{"formula": "Al2FeB2", "sg": "P4/mbm, #127", "xc": "GGA-PBEsol", "transverse speed of sound in a polycrystal [km/s]": 5.398, "elastic Debye temperature [K]": 842.2}
{"formula": "beta-plumbous oxide", "xc": "r2SCAN+D3(BJ)", "lattice constant a [Å]": 5.937, "lattice constant b [Å]": 5.531, "lattice constant c [Å]": 4.723, "density [g/cm³]": 9.561, "mean distance to the nearest neighbour [Å]": 2.233, "measured": "a = 5.891, b = 5.489, c = 4.775 Å (diffraction, on the paper's own axes), density = 9.642 g/cm³ (massicot, X-ray density)"}
{"formula": "AlBa6SbAs", "sg": "P-6, #174", "xc": "PET-OMat-S (machine-learned potential)", "volume [Å³/atom]": 42}
{"formula": "NiLa2Sb", "sg": "Pnma, #62", "case": "+2% uniaxial strain along [001]", "xc": "optB86b-vdW", "density of states within about 0.4 eV of the Fermi level [states/eV per atom]": 0.837}
{"formula": "W3Se2Te4", "sg": "P3m1, #156", "case": "-0.8% uniaxial strain along [1-100]", "xc": "r2SCAN+rVV10", "mean electron effective mass [m_e]": 0.43}
{"formula": "CdIn8", "sg": "I4/mmm", "xc": "GGA-PBEsol", "formation energy [eV/atom]": 0.0}
{"formula": "EuBa2Sb2", "sg": "P-3m1, #164", "xc": "r²SCAN", "remark": "without LO-TO splitting", "highest zone-center phonon frequency [cm-1]": 122}
{"formula": "CuPdCa", "sg": "Imma, #74", "xc": "GGA-PBEsol", "bulk modulus [GPa]": 94}
{"formula": "Mo3Ti4", "sg": "C2/m, #12", "case": "-1.5% biaxial strain in the (100) plane", "xc": "r²SCAN", "lattice constant a [Å]": 9.791, "lattice constant b [Å]": 4.403, "lattice constant c [Å]": 5.205, "density [g/cm³]": 7.140, "mean distance to the nearest neighbour [Å]": 2.662, "shortest distance from Mo to its first shell of neighbours [Å]": 2.638}
{"formula": "CdCa3O4", "sg": "Pmmm, #47", "xc": "EV93", "onset of strong absorption (10 per μm) [eV]": 4.033, "reflectance at 589 nm [%]": 12.19, "refractive index at 589 nm": 2.073, "extinction coefficient at 589 nm": 0.000, "refractive index at 193 nm": 2.127, "extinction coefficient at 193 nm": 0.790}
{"formula": "AlGa7As2Sb6", "sg": "Pm, #6", "xc": "r²SCAN", "lattice constant a [Å]": 8.536, "lattice constant b [Å]": 4.269, "lattice constant c [Å]": 12.00, "density [g/cm³]": 5.297, "mean distance to the nearest neighbour [Å]": 2.567, "β of the conventional cell [°]": 90.03}
{"formula": "MoLaO4", "sg": "I41/a, #88", "xc": "GGA-PBEsol", "net magnetic moment [μB/atom]": 0.2}
{"formula": "In2CoGeO6", "sg": "R3, #146", "xc": "HSE", "largest spin moment on one atom [μB]": 2.723}
{"formula": "Ni3V4", "sg": "P6/mmm, #191", "xc": "GGA-PBEsol", "density of states within about 0.2 eV of the Fermi level [states/eV per atom]": 1.027, "shear modulus (Hill average) [GPa]": 135.6, "Young's modulus (Hill average) [GPa]": 339.4, "elastic constant C11 [GPa]": 442.5, "elastic constant C12 [GPa]": 128.5, "elastic constant C13 [GPa]": 121.1}
{"formula": "AsOF", "sg": "Cc, #9", "case": "at 8 GPa", "xc": "HSE06+D3", "remark": "doubtful", "hole mass (harmonic mean over directions) [m_e]": 1.400}
{"formula": "W4Se5Te3", "sg": "Cm, #8", "case": "+2.4% uniaxial strain along [010]", "xc": "r2SCAN+D3(BJ)", "hole mass (harmonic mean over directions) [m_e]": 0.915, "energy relative to the unstrained cell [meV/atom]": 6.154, "uniaxial stress, positive in tension [GPa]": 3.607}
{"formula": "V4Hf3N7", "sg": "C2/m, #12", "xc": "GGA-PBEsol", "elastic Debye temperature [K]": 599.4}
{"formula": "Ag2Pd5As", "sg": "I4/mmm, #139", "xc": "SCAN+rVV10", "remark": "doubtful: it includes the strain energy of another functional's geometry", "formation energy [eV/atom]": -0.2}
{"formula": "spinel zinc gallium oxide", "case": "+0.8% uniaxial strain along [001]", "xc": "GFN1-xTB (tight binding)", "energy relative to the unstrained cell [meV/atom]": 0.143, "uniaxial stress, positive in tension [GPa]": 0.490}
{"formula": "Pt2TiSnSe8", "sg": "P2/m, #10", "xc": "GGA-PBEsol", "remark": "doubtful: it includes the strain energy of another functional's geometry", "formation energy [eV/atom]": -0.5}
{"formula": "NaSnCl3 (sodium trichlorostannate)", "sg": "Pm, #6", "xc": "LDA", "formation energy [eV/atom]": -1.4}
{"formula": "InGaFe", "sg": "Pmmm, #47", "case": "spins alternating (100) planes", "xc": "r²SCAN", "remark": "doubtful: it includes the strain energy of another functional's geometry", "energy relative to the ferromagnetic start [meV per Fe atom]": 143.5}
{"formula": "K5AgO2Se", "sg": "P4/mmm", "case": "on the lattice of K5AgO2Po", "xc": "r²SCAN", "mean electron effective mass [m_e]": 0.59}
{"formula": "Mn3C4", "sg": "Immm, #71", "case": "on the lattice of Mn3B4", "xc": "r²SCAN", "net magnetic moment [μB/atom]": 0.9}